First-principles data

| compound | space group | method | V/N [Å³/atom] | measured |
|---|---|---|---|---|
| LiSn | P2/m | r2SCAN meta-GGA | 21 | volume = 20.53 Å³/atom (diffraction) |
| Ba<sub>2</sub>ZrMoO<sub>6</sub> | I4/mmm | r2SCAN+U | 14 | - |
| CaAgZnIn | F-43m | r2SCAN meta-GGA | 21 | - |
| NbMoSe<sub>5</sub> | P2<sub>1</sub>/m | r2SCAN+rVV10 | 22 | - |
| CaFe<sub>6</sub>Al<sub>6</sub> | Immm | r2SCAN meta-GGA | 14 | - |
| HfGeCl<sub>6</sub> | P-31c | r2SCAN+rVV10 | 27 | - |
| Cs<sub>2</sub>Sb<sub>2</sub>B<sub>2</sub>O<sub>7</sub> | P-3m1 | r2SCAN meta-GGA | 17 | - |
| In<sub>2</sub>NpCl<sub>8</sub> | C2/m | r2SCAN+rVV10 | 30 | - |
| MgInSn<sub>4</sub> | C2/m | r2SCAN meta-GGA | 26 | - |
| BaPtZn<sub>2</sub>P | I4mm | r2SCAN meta-GGA | 20 | - |
| YIr<sub>3</sub>B | Pm-3m | r2SCAN meta-GGA | 15 | - |
| SrCa<sub>2</sub>BiN | P4/mmm | r2SCAN+rVV10 | 25 | - |
| Ti<sub>5</sub>Ge<sub>4</sub> | P4<sub>1</sub>2<sub>1</sub>2 | r2SCAN meta-GGA | 16 | - |
| C<sub>15</sub>H<sub>12</sub>BF<sub>4</sub>N<sub>3</sub>O | P-1 | r2SCAN+rVV10 | 9 | - |
| ScMg2Zr | P4/mmm | r2SCAN meta-GGA | 23 | - |
| LiScUS4 | Imma | r2SCAN meta-GGA | 23 | - |
| Na<sub>2</sub>CaPuO<sub>4</sub> | P2/m | r2SCAN meta-GGA | 14 | - |
| Sc<sub>4</sub>Rh<sub>2</sub>Ga | R-3m | r2SCAN meta-GGA | 19 | - |
| Rb<sub>3</sub>Tl<sub>2</sub>NpSe<sub>6</sub> | C2/m | r2SCAN+rVV10 | 31 | - |
| Nb-1212 (Sr<sub>2</sub>GdCu<sub>2</sub>NbO<sub>8</sub>) | I4/mcm | r2SCAN meta-GGA | 12 | - |
| Ba<sub>4</sub>PtAu | C2/c | r2SCAN+rVV10 | 46 | - |
| YCrTiO<sub>6</sub> | Cc | r2SCAN+U | 12 | - |
| Ca<sub>6</sub>IrAg<sub>5</sub> | Cmmm | r2SCAN meta-GGA | 24 | - |
| CsAgMgTe<sub>2</sub> | I-4m2 | r2SCAN+rVV10 | 33 | - |
| TiW<sub>2</sub>Mn | P4/nmm | r2SCAN meta-GGA | 15 | - |
| Pa<sub>2</sub>F<sub>9</sub> | I-43m | r2SCAN meta-GGA | 14 | - |
| Mn<sub>2</sub>Ni<sub>3</sub>Pd<sub>3</sub> | Pmmm | r2SCAN meta-GGA | 13 | - |
| Cu<sub>2</sub>AuAl | I-4m2 | r2SCAN meta-GGA | 14 | - |
| Au<sub>2</sub>SbP<sub>2</sub> | C2/m | r2SCAN meta-GGA | 22 | - |
| MgCu8Sn3 | P3m1 | r2SCAN meta-GGA | 15 | - |
| La2CuZnSi2 | P-6m2 | r2SCAN meta-GGA | 22 | - |
| YPtP | P63/mmc | r2SCAN meta-GGA | 19 | - |